At the PET-OMAD-S+D3(BJ) (machine-learned potential) level, ZrTiSe₂H₂Br₂ [R3m, No. 160] (superlattice with 1/1 periodicity) shows a Voigt–Reuss–Hill shear modulus of 31.98 GPa, a polycrystalline Young's modulus (Hill) of 79.87 GPa, a C11 of 158.0 GPa, a C12 of 46.07 GPa, a C13 of 14.03 GPa and a C33 of 66.75 GPa.
At the MACE-MPA-0 (machine-learned potential) level, Rh₈CuNi [P4/mmm, No. 123] (superlattice with 1/1 periodicity) shows a Voigt–Reuss–Hill shear modulus of 114.8 GPa, a polycrystalline Young's modulus (Hill) of 297.2 GPa, a VRH Poisson's ratio of 0.294, a polycrystalline P-wave velocity of 5.857 km s⁻¹, a shear sound speed (polycrystalline) of 3.164 km s⁻¹ and a θD^el of 439.6 K.
At the PET-OMAD-S (machine-learned potential) level, Ba₂MgCu₃P₄ [P-4m2, No. 115] shows a Voigt–Reuss–Hill shear modulus of 40.85 GPa, a polycrystalline Young's modulus (Hill) of 103.5 GPa, a C11 of 123.6 GPa, a C12 of 58.82 GPa, a C13 of 51.56 GPa and a C33 of 98.52 GPa.
According to PBEsol, Pt₃Rh₃Mg₄In₂ [P4/mmm, No. 123] (superlattice with 1/1 periodicity) has a Voigt–Reuss–Hill shear modulus of 60.94 GPa, a polycrystalline Young's modulus (Hill) of 160.0 GPa, a C11 of 237.8 GPa, a C12 of 67.20 GPa, a C13 of 126.6 GPa and a C33 of 164.8 GPa.
According to EAM (force field), MoWAg₂CuAl₃ [Pm, No. 6] (superlattice with 2/2 periodicity) has a Voigt–Reuss–Hill shear modulus of 33.67 GPa, a polycrystalline Young's modulus (Hill) of 90.33 GPa, a VRH Poisson's ratio of 0.341, a polycrystalline P-wave velocity of 4.152 km s⁻¹, a shear sound speed (polycrystalline) of 2.038 km s⁻¹ and a θD^el of 268.3 K.
At the SevenNet-0 (machine-learned potential) level, CrMnP₂ [Pmn2₁, No. 31] shows a Voigt–Reuss–Hill shear modulus of 56.45 GPa, a polycrystalline Young's modulus (Hill) of 149.0 GPa, a maximum zone-centre vibrational frequency of the computational cell of 407.6 cm^-1, a VRH Poisson's ratio of 0.319, a polycrystalline P-wave velocity of 6.036 km s⁻¹ and a shear sound speed (polycrystalline) of 3.110 km s⁻¹.
At the PBEsol level, CdHgTe₂ [P3m1, No. 156] (superlattice with 2/2 periodicity) shows a Voigt–Reuss–Hill shear modulus of 13.45 GPa, a polycrystalline Young's modulus (Hill) of 36.40 GPa, a VRH Poisson's ratio of 0.353, a polycrystalline P-wave velocity of 2.943 km s⁻¹, a shear sound speed (polycrystalline) of 1.402 km s⁻¹ and a θD^el of 144.2 K.
At the PET-OMAD-S+D3(BJ) (machine-learned potential) level, InBiSe₂ [R-3m, No. 166] shows a Voigt–Reuss–Hill shear modulus of 16.15 GPa, a polycrystalline Young's modulus (Hill) of 43.83 GPa, a C11 of 82.97 GPa, a C12 of 37.05 GPa, a C13 of 47.70 GPa and a C33 of 48.75 GPa.
At the SevenNet-0 (machine-learned potential) level, LaYIr₂Zn [Pmmm, No. 47] (superlattice with 1/1 periodicity) shows a Voigt–Reuss–Hill shear modulus of 20.55 GPa, a polycrystalline Young's modulus (Hill) of 57.88 GPa, a VRH Poisson's ratio of 0.409, a polycrystalline P-wave velocity of 3.562 km s⁻¹, a shear sound speed (polycrystalline) of 1.401 km s⁻¹ and a θD^el of 170.0 K.
According to PBEsol, BaPb₂ [P-3m1, No. 164] has a Voigt–Reuss–Hill shear modulus of 16.60 GPa, a polycrystalline Young's modulus (Hill) of 42.72 GPa, a C11 of 65.68 GPa, a C12 of 23.94 GPa, a C13 of 24.00 GPa and a C33 of 37.11 GPa.
According to MACE-MPA-0 (machine-learned potential), LuScMn₂Ru₂Si₂Ge₂ [C222, No. 21] (superlattice with 1/1 periodicity) has a Voigt–Reuss–Hill shear modulus of 51.41 GPa, a polycrystalline Young's modulus (Hill) of 136.7 GPa, a maximum zone-centre vibrational frequency of the computational cell of 420.5 cm^-1, a VRH Poisson's ratio of 0.330, a polycrystalline P-wave velocity of 5.189 km s⁻¹ and a shear sound speed (polycrystalline) of 2.615 km s⁻¹.
At the PET-OMAD-S (machine-learned potential) level, wurtzite CdSe [P63mc] shows a Voigt–Reuss–Hill shear modulus of 14.21 GPa, a polycrystalline Young's modulus (Hill) of 39.02 GPa, a C11 of 70.71 GPa, a C12 of 44.69 GPa, a C13 of 37.23 GPa and a C33 of 82.00 GPa. When it is measured, the shear modulus is 15.29 GPa (polycrystal, 295 K, from pulse-echo speeds of sound), the Young's modulus is 42 GPa, the C11 is 74.9 GPa (wurtzite, single crystal, 298 K, adiabatic), the C12 is 46.1 GPa (wurtzite), the C13 is 39.3 GPa (hexagonal, single crystal, constant electric field) and the C33 is 84.51 GPa (wurtzite, single crystal, 298 K, adiabatic).
At the PET-OMat-S (machine-learned potential) level, TaWAs₂ [Pmc2₁, No. 26] (superlattice with 1/1 periodicity) shows a Voigt–Reuss–Hill shear modulus of 72.38 GPa, a polycrystalline Young's modulus (Hill) of 188.8 GPa, a maximum zone-centre vibrational frequency of the computational cell of 255.2 cm^-1, a VRH Poisson's ratio of 0.304, a polycrystalline P-wave velocity of 4.564 km s⁻¹ and a shear sound speed (polycrystalline) of 2.420 km s⁻¹.
According to PET-OMat-S (machine-learned potential), Ir₂GaGe [Pmc2₁, No. 26] (superlattice with 1/1 periodicity) has a Voigt–Reuss–Hill shear modulus of 63.40 GPa, a polycrystalline Young's modulus (Hill) of 169.9 GPa, a maximum zone-centre vibrational frequency of the computational cell of 266.3 cm^-1, a VRH Poisson's ratio of 0.340, a polycrystalline P-wave velocity of 4.307 km s⁻¹ and a shear sound speed (polycrystalline) of 2.120 km s⁻¹.
At the PET-OMat-S (machine-learned potential) level, Co₄NiAg [Amm2, No. 38] shows a Voigt–Reuss–Hill shear modulus of 74.08 GPa, a polycrystalline Young's modulus (Hill) of 193.0 GPa, a VRH Poisson's ratio of 0.303, a polycrystalline P-wave velocity of 5.315 km s⁻¹, a shear sound speed (polycrystalline) of 2.827 km s⁻¹ and a θD^el of 410.6 K.
According to MACE-MPA-0 (machine-learned potential), Ag2AlGaO4 [P-3m1] (3 + 3 superlattice) has a Voigt–Reuss–Hill shear modulus of 61.24 GPa, a polycrystalline Young's modulus (Hill) of 161.3 GPa and a VRH Poisson's ratio of 0.317.
At the PET-MAD-S 1.6 (machine-learned potential) level, AlAg [P-3m1, No. 164] (superlattice with 2/2 periodicity) shows a Voigt–Reuss–Hill shear modulus of 29.06 GPa, a polycrystalline Young's modulus (Hill) of 78.95 GPa, a VRH Poisson's ratio of 0.358, a polycrystalline P-wave velocity of 4.417 km s⁻¹, a shear sound speed (polycrystalline) of 2.076 km s⁻¹ and a θD^el of 272.7 K.
At the PET-OMAD-S (machine-learned potential) level, Sr₄CdInSi₂ [Pmm2, No. 25] (superlattice with 1/1 periodicity) shows a Voigt–Reuss–Hill shear modulus of 20.83 GPa, a polycrystalline Young's modulus (Hill) of 51.71 GPa, a VRH Poisson's ratio of 0.241, a polycrystalline P-wave velocity of 3.771 km s⁻¹, a shear sound speed (polycrystalline) of 2.203 km s⁻¹ and a θD^el of 232.4 K.
According to PET-MAD-S 1.6 (machine-learned potential), Hf₂TaNbSi₂ [Pma2, No. 28] (superlattice with 1/1 periodicity) has a Voigt–Reuss–Hill shear modulus of 101.2 GPa, a polycrystalline Young's modulus (Hill) of 248.7 GPa, a VRH Poisson's ratio of 0.229, a polycrystalline P-wave velocity of 5.109 km s⁻¹, a shear sound speed (polycrystalline) of 3.028 km s⁻¹ and a θD^el of 386.6 K.
According to SevenNet-0 (machine-learned potential), W₂Co₅Ir₅ [Pmma, No. 51] (superlattice with 2/2 periodicity) has a Voigt–Reuss–Hill shear modulus of 50.40 GPa, a polycrystalline Young's modulus (Hill) of 141.8 GPa, a VRH Poisson's ratio of 0.407, a polycrystalline P-wave velocity of 4.375 km s⁻¹, a shear sound speed (polycrystalline) of 1.732 km s⁻¹ and a θD^el of 246.2 K.
According to MACE-MPA-0 (machine-learned potential), K2BiSbS2Te2 [P21/m] (2 + 2 superlattice) has a Voigt–Reuss–Hill shear modulus of 13.87 GPa, a polycrystalline Young's modulus (Hill) of 34.62 GPa, a VRH Poisson's ratio of 0.248, a polycrystalline P-wave velocity of 2.969 km s⁻¹, a shear sound speed (polycrystalline) of 1.719 km s⁻¹ and a θD^el of 178.6 K.
At the PET-OMAD-S (machine-learned potential) level, IrGaSi [P2/c] (2 + 2 superlattice) shows a Voigt–Reuss–Hill shear modulus of 54.69 GPa, a polycrystalline Young's modulus (Hill) of 146.9 GPa, a VRH Poisson's ratio of 0.343, a polycrystalline P-wave velocity of 4.665 km s⁻¹, a shear sound speed (polycrystalline) of 2.279 km s⁻¹ and a θD^el of 307.4 K.
At the PET-OMat-S (machine-learned potential) level, Nb₂Cd₃Ir₃ [R-3m, No. 166] (superlattice with 1/1 periodicity) shows a Voigt–Reuss–Hill shear modulus of 58.41 GPa, a polycrystalline Young's modulus (Hill) of 157.4 GPa, a VRH Poisson's ratio of 0.347, a polycrystalline P-wave velocity of 4.329 km s⁻¹, a shear sound speed (polycrystalline) of 2.095 km s⁻¹ and a θD^el of 271.8 K.
At the PET-OMat-S (machine-learned potential) level, TaIr2Co [Ama2] shows a Voigt–Reuss–Hill shear modulus of 140.2 GPa, a polycrystalline Young's modulus (Hill) of 359.5 GPa, a maximum zone-centre vibrational frequency of the computational cell of 226.6 cm^-1, a VRH Poisson's ratio of 0.282, a polycrystalline P-wave velocity of 5.038 km s⁻¹ and a shear sound speed (polycrystalline) of 2.775 km s⁻¹.